La3Ru2Si3 (C2/m)
functional: DFT (PBEsol)
bulk modulus B: 70 GPa

Ge7 Hf1 N8 O4 (#44)
functional: MACE-MPA-0 (machine-learned potential)
bulk modulus B: 154 GPa

S1 Ti1 Zr3 (#221)
functional: MACE-MPA-0 (machine-learned potential)
bulk modulus B: 107 GPa

V5Pb (Cmmm)
functional: hybrid DFT (HSE06)
bulk modulus B: 179 GPa

Al2 Ir1 (#225)
functional: MACE-MPA-0 (machine-learned potential)
bulk modulus B: 138 GPa

As1 C2 In1 V4 (#187)
functional: DFT (PBEsol)
bulk modulus B: 189 GPa

Ca1 Hf1 N2 (#129)
functional: PET-OMat-S (machine-learned potential)
bulk modulus B: 116 GPa

As1 Bi1 S4 (#82)
functional: DFT (PBEsol)
remark: doubtful: the cell is unstable against strain in DFT
bulk modulus B: 31 GPa

Zr6O2N (P-31m)
functional: DFT (r2SCAN)
bulk modulus B: 171 GPa

Hf1 Re1 S2 Se2 (#164)
functional: r2SCAN+rVV10
remark: doubtful
bulk modulus B: 9 GPa

Al1 Co1 Mn1 Rh1 (#216)
functional: HSE12s
remark: doubtful
bulk modulus B: 127 GPa

yuanjiangite (SnAu)
functional: DFT (PBEsol)
bulk modulus B: 90 GPa

Cs1 O2 P1 (#152)
functional: DFT (r2SCAN)
bulk modulus B: 15 GPa

ordered Ga0.5Al2.5P2N (#8)
functional: PET-OMAD-S+D3(BJ) (machine-learned potential)
bulk modulus B: 107 GPa

ordered GaAs0.75Sb0.25 (#115), keeping the In4As3Sb lattice
functional: DFT (r2SCAN)
bulk modulus B: 19 GPa

zirconium(IV) sulfide (#186), keeping the ZrSe2 lattice
functional: rVV10
bulk modulus B: 15 GPa
experiment: ZrS2 (P-3m1): bulk modulus 32.7 GPa (powder, synchrotron XRD without pressure medium)